Computed values

| Formula | Symmetry | System | Functional | Remark | Result | measured |
|---|---|---|---|---|---|---|
| InAlPSb | Pmm2 | +0.75% uniaxial strain along [100] | GGA-PBEsol | - | computed energy band gap 0.3 eV | - |
| ordered Hf₀.₅Zr₀.₅O₂ | Pc | (100) in-plane biaxial strain of +1.5% | SevenNet-l3i5 (machine-learned potential) | - | cell volume per atom 12 Å³ per atom | - |
| GaBAsBi | R3m | - | LDA | - | cell volume per atom 20 Å³ per atom | - |
| Ta₂O₅ | I4/mmm | - | MACE-MPA-0 (machine-learned potential) | - | cell volume per atom 19 Å³ per atom | Ta2O5 (Pmmm): volume = 12.73 Å³/atom (diffraction) |
| ordered In₀.₁₂₅Al₀.₈₇₅N | P3m1 | (10-10) in-plane biaxial strain of -1% | GGA-PBEsol | - | orientationally averaged effective hole mass (harmonic average) 0.802 mₑ; energy relative to the unstrained structure 2.698 meV per atom; ⟨σ∥⟩ (tension positive) -3.814 GPa | - |
| Fe7Co | P2/m | -3% uniaxial strain along [010], other dimensions held | MEAM (force field) | - | energy relative to the unstrained structure 11.60 meV per atom; uniaxial stress σ (positive in tension) -10.99 GPa | - |
| AgBa₂Sb | Fm-3m | (110) in-plane biaxial strain of -0.5% | PBE+D3(BJ) | without LO-TO splitting | highest optical phonon frequency at Γ 100 1/cm | - |
| Au | - | - | r²SCAN | - | bulk elastic modulus 156 GPa | bulk modulus = 173.2 GPa (298 K, isothermal) |
| ordered MgS₀.₂₅Se₀.₅Te₀.₂₅ | Pmm2 | - | PW91 | - | electron effective mass 0.21 mₑ | - |
| ordered Ge₁.₅Si₁.₅N₄ | Cc | - | HSE06@PBE | - | computed energy band gap 4.6 eV | - |
| Al₂MnO₄ spinel | Fd-3m | - | GGA-PBEsol | - | formation enthalpy -2.6 eV atom⁻¹ | formation enthalpy = -2100.4 kJ/mol (cubic, 298 K) |
| TaNb2CN2 | Imm2 | - | r²SCAN | - | maximum distance from C to its first-shell neighbors 2.195 Å | - |
| NiPtCoFe | Pm | - | EAM (force field) | - | Voigt–Reuss–Hill shear modulus 50.13 GPa; Young's modulus (Voigt–Reuss–Hill average) 137.5 GPa; Poisson's ratio (Voigt–Reuss–Hill average) 0.371; longitudinal wave speed cL in a polycrystal 4.340 km s⁻¹; polycrystalline shear wave velocity 1.963 km s⁻¹; Debye temperature derived from elastic moduli 289.8 K | - |
| LaFeO3 | R-3c | no spin | LDA | doubtful: it includes the strain energy of another functional's geometry | energy difference E − E(FM start) 539.6 meV per Fe atom | - |
| Ta₂SnS₄Se₂ | - | two-dimensional crystal | SevenNet-l3i5 (machine-learned potential) | - | formation enthalpy -0.7 eV atom⁻¹ | - |
| PtNiCo2 | P4mm | - | GGA-PBEsol | without LO-TO splitting | highest optical phonon frequency at Γ 265 1/cm | - |